DFT results

| crystal | symmetry | case | method | remark | result | observed |
|---|---|---|---|---|---|---|
| rhombohedral perovskite BiAlO₃ | - | at 2.5 GPa | DFT (PBE) | - | volume 11.2 Å³ per atom | - |
| 2H-tungsten diselenide | - | +3% uniaxial deformation along [112̄0], cell otherwise fixed | PBE+D3(BJ) | - | energy relative to the unstrained cell 10.14 meV/atom; uniaxial stress, positive in tension 5.313 GPa | - |
| Hf₂N₂FBr | - | free-standing 2D crystal | HSE06@PBE | - | computed band gap 3.72 eV | - |
| Zr3SiO8 | P-43m | - | PBEsol+U | - | computed smallest direct gap 3.993 eV | - |
| gallium aluminum nitride GaAlN₂ | Pmn2₁, No. 31 | at 6 GPa | DFT (PBEsol) | without LO-TO splitting | top optical phonon 741 cm⁻¹ | - |
| NbOS | - | sheet, +1.2% biaxial strain in its plane | DFT (PBEsol) | - | work function 6.05 eV | - |
| hafnium platinum silicide HfPtSi | F4̄3m, No. 216 | at 16 GPa | GW (G0W0 from PBEsol) | - | computed band gap 1.81 eV | - |
| MnNiP₂S₆ | - | free-standing 2D crystal | DFT (PBE) | - | net moment 0.70 μB per atom | - |
| NbMo₃S₇Se | P3m1, No. 156 | - | DFT-LDA | - | computed band gap 0.00 eV | - |
| barium calcium titanium oxide BaCaTi₂O₆ | P4/mmm, No. 123 | uniaxial strain ∥ [001]: -2% | DFT (PBE) | - | computed band gap 1.79 eV | - |
| cubic cesium lead bromide | - | - | DFT (PBE) | - | Poisson's ratio (Hill average) 0.313; longitudinal speed of sound in a polycrystal 2.574 km/s; transverse speed of sound in a polycrystal 1.344 km/s; elastic Debye temperature 127.4 K | - |
| RuGe | Pm-3m | - | HSE06 hybrid DFT | - | computed band gap 0.00 eV | RuGe (B20 cubic, P213): band gap 0.15 eV (ceramic, electrical resistivity) |
| indium gallium nitride InGaN₂ | P3m1, No. 156 | +1% uniaxial deformation along [0001], cell otherwise fixed | DFT (PBEsol) | - | energy relative to the unstrained cell 0.992 meV/atom; uniaxial stress, positive in tension 3.079 GPa | - |
| WMoS₂Se₂ | P3m1, No. 156 | - | PBE+D3(BJ) | - | volume 18.5 Å³ per atom | - |
| SnBi2Te4 | - | sheet | DFT-LDA | - | computed smallest direct gap 0.996 eV | - |
| cobalt nickel silicide CoNi₃Si₈ | Pmmm, No. 47 | - | r²SCAN+rVV10 | doubtful | density of states within about 0.4 eV of the Fermi level 0.159 states/eV per atom | - |
| K2NiF4-type Sr₂ZrO₄ | - | (001) plane strained biaxially by +0.8% | r2SCAN meta-GGA | - | lattice constant a 4.156 Å; lattice constant c 12.72 Å; density 4.996 g/cm³; mean distance to the nearest neighbour 2.175 Å; shortest distance from Zr to its first shell of neighbours 2.078 Å; longest distance from Zr to its first shell of neighbours 2.102 Å | - |
| L10 CuNi | - | uniaxial strain ∥ [100]: +1% | DFT (PBEsol) | without LO-TO splitting | top optical phonon 289 cm⁻¹ | - |
| potassium lithium niobium oxide KLiNb₂O₆ | R3, No. 146 | (0001) plane strained biaxially by -2% | HSE06@PBE | - | computed smallest direct gap 6.027 eV | - |
| barium manganese antimonide BaMnSb₂ | I4/mmm, No. 139 | - | DFT (PBE) | - | largest spin moment on one atom 3.782 μB | ordered moment 3.95 μB (for Mn, at 4 K, by neutron diffraction, on a single crystal) |
| Cd₂SSe | R3m, No. 160 | (0001) plane strained biaxially by +0.5% | WC | - | hole mass (harmonic mean over directions) 0.183 m_e | - |
| strontium tin oxide Sr₃SnO₄ | - | free-standing 2D crystal | DFT (PBE) | doubtful | electron affinity 2.38 eV | - |
| hexagonal boron nitride | - | uniaxial strain ∥ [112̄0]: +1% | rev-vdW-DF2 | - | energy relative to the unstrained cell 2.236 meV/atom; uniaxial stress, positive in tension 8.195 GPa | - |
| cesium manganese thallium oxide CsMnTlO₃ | Cmcm, No. 63 | - | PBE+U | - | energy of formation -1.52 eV per atom | - |
| CaLaTi2O6 | Fm-3m | at 1.5 GPa | DFT (PBE) | - | lattice constant a 7.829 Å; density 5.131 g/cm³; mean distance to the nearest neighbour 2.119 Å; shortest distance from O to its first shell of neighbours 1.957 Å; longest distance from O to its first shell of neighbours 1.957 Å; change in volume -0.815 % | - |
| PdPt₂Ni₂ intermetallic | Imm2, No. 44 | - | PET-OMat-S (machine-learned potential) | - | shear modulus (Hill average) 60.51 GPa; Young's modulus (Hill average) 165.3 GPa; Poisson's ratio (Hill average) 0.365; longitudinal speed of sound in a polycrystal 4.396 km/s; transverse speed of sound in a polycrystal 2.024 km/s; elastic Debye temperature 283.0 K | - |
| BAlN₂ | P4̄m2, No. 115 | - | DFT (PBEsol) | - | energy of formation -1.11 eV per atom | - |
| AlB₂P₂Sb | P3m1, No. 156 | at 10 GPa | DFT (PBE) | without LO-TO splitting | top optical phonon 766 cm⁻¹ | - |
| VZn2Ge | P4/mmm | - | DFT (PBEsol) | - | net moment 0.15 μB per atom | - |
| magnesium tin sulfide MgSnS₂ | P4/mmm, No. 123 | - | PET-OMat-S (machine-learned potential) | - | lowest optical phonon at the zone centre (negative if imaginary) 54.38 cm⁻¹ | - |
| mercury sulfide | P6₃mc, No. 186 | input structure: variant 1 in space group P63mc | DFT (PBEsol) | - | bulk modulus 60 GPa | HgS (cinnabar, P3121): bulk modulus 19.4 GPa (powder, compressibility data) |
| Zn2SSe | P3m1 | -0.5% uniaxial strain along [0001] | DFT (PBEsol) | - | computed smallest direct gap 1.361 eV | - |